First-principles data

Calculations on MgCd2S2Se in P3m1 with HSEsol yield a calculated Eg^dir of 1.973 eV.
Calculations on Al2AsSb in #160 with r²SCAN yield a calculated Eg^dir of 0.890 eV.
With r²SCAN, we obtain for InGaAlP3 in Cm a calculated Eg^dir of 2.021 eV.
With AM05, we obtain for Sr2SiCO6 in #155 a calculated Eg^dir of 3.457 eV.
With GLLB-SC, we obtain for AlGa2Sb3 in #156 a calculated Eg^dir of 0.576 eV.
With PBE0@PBE, we obtain for 2H-silicon carbide (biaxially strained by +1.5% in the (0001) plane) a calculated Eg^dir of 5.521 eV. Experiment gives unstrained SiC (3C, F-43m) a smallest direct gap of 6.0 eV (298 K).
With HSE06@PBE, we obtain for GaB4N3As2 in #8 a calculated Eg^dir of 2.095 eV.
Calculations on CaPbF4 in #166 with GGA-PBEsol yield a calculated Eg^dir of 4.853 eV.
With HSE06@PBE, we obtain for Si2CO6 in #21 a calculated Eg^dir of 8.036 eV.
With GGA-PBEsol, we obtain for InGa3N4 in #8 (biaxially strained by +3% in the (100) plane) a calculated Eg^dir of 0.835 eV. In the lab, InGa3N4 (alloy, P63mc) shows a band gap of 2.55 eV (film, 105 nm, 295 K, optical transmission).
Calculations on cubic BaSnO3 in Pm-3m with r²SCAN yield a calculated Eg^dir of 2.366 eV. Experiment gives it a smallest direct gap of 3.5 eV (cubic perovskite, approximate).
With GGA-PBEsol, we obtain for MgZn2O3 in #36 (uniaxial strain ε = +1.6% along [010]) a calculated Eg^dir of 1.204 eV. Measurements on MgZn2O3 (alloy, P63mc) find a band gap of 3.99 eV (film, optical transmission).